Formula, System, Theory, Volume [Å³ per atom], observed
rutile (TiO₂), "ε_[001] = -1%, uniaxial", PET-OMAD-S (machine-learned potential), 10.3, unstrained TiO2 (P42/mnm): volume = 10.39 Å³/atom (diffraction)